DFT results

r²SCAN+U predicts that CsFeO2 (R-3c) has a highest magnetic moment on any atom of 3.66 μ_B, a magnetisation μ0M of 0.00 T and an energy gain of the FM state over the most stable alternative spin configuration of -349 meV per magnetic atom. Experiment gives CsFeO2 (Pbca) an ordered moment of 3.9 μB (for Fe, neutron powder diffraction).
DFT (r2SCAN) predicts that Ce3Co2Ge7 (Cmmm) has a highest magnetic moment on any atom of 0.79 μ_B, a magnetisation μ0M of 0.07 T, an abs(P(EF)) of 52 % and an energy gain of the FM state over the most stable alternative spin configuration of 4.5 meV per magnetic atom.
DFT (r2SCAN) gives Sc3As2 (R-3) a highest magnetic moment on any atom of 0.40 μ_B, a magnetisation μ0M of 0.12 T, an abs(P(EF)) of 3 % and an energy gain of the FM state over the most stable alternative spin configuration of 7 meV per magnetic atom.
DFT (PBE) gives Cr3Co4N2 (P6_3/mmc) a highest magnetic moment on any atom of 1.72 μ_B, a magnetisation μ0M of 0.68 T, an abs(P(EF)) of 2 % and an energy gain of the FM state over the most stable alternative spin configuration of 1 meV per magnetic atom.
DFT (PBE) gives Gd3S5 (P1) a highest magnetic moment on any atom of 6.91 μ_B, a magnetisation μ0M of 0.00 T and an energy gain of the FM state over the most stable alternative spin configuration of -2.2 meV per magnetic atom.
DFT (r2SCAN) gives SrFeCuAs2 (I-4m2) a highest magnetic moment on any atom of 3.04 μ_B, a magnetisation μ0M of 0.00 T, an abs(P(EF)) of 0.0 % and an energy gain of the FM state over the most stable alternative spin configuration of -349 meV per magnetic atom.
DFT (r2SCAN) predicts that V2OS2 (I4/mmm) has a highest magnetic moment on any atom of 1.25 μ_B, a magnetisation μ0M of 0.00 T, an abs(P(EF)) of 0.0 % and an energy gain of the FM state over the most stable alternative spin configuration of -27 meV per magnetic atom.
DFT (r2SCAN) gives CaMnAl (Imma) a highest magnetic moment on any atom of 3.96 μ_B, a magnetisation μ0M of 0.00 T, an abs(P(EF)) of 0.0 % and an energy gain of the FM state over the most stable alternative spin configuration of -43.1 meV per magnetic atom.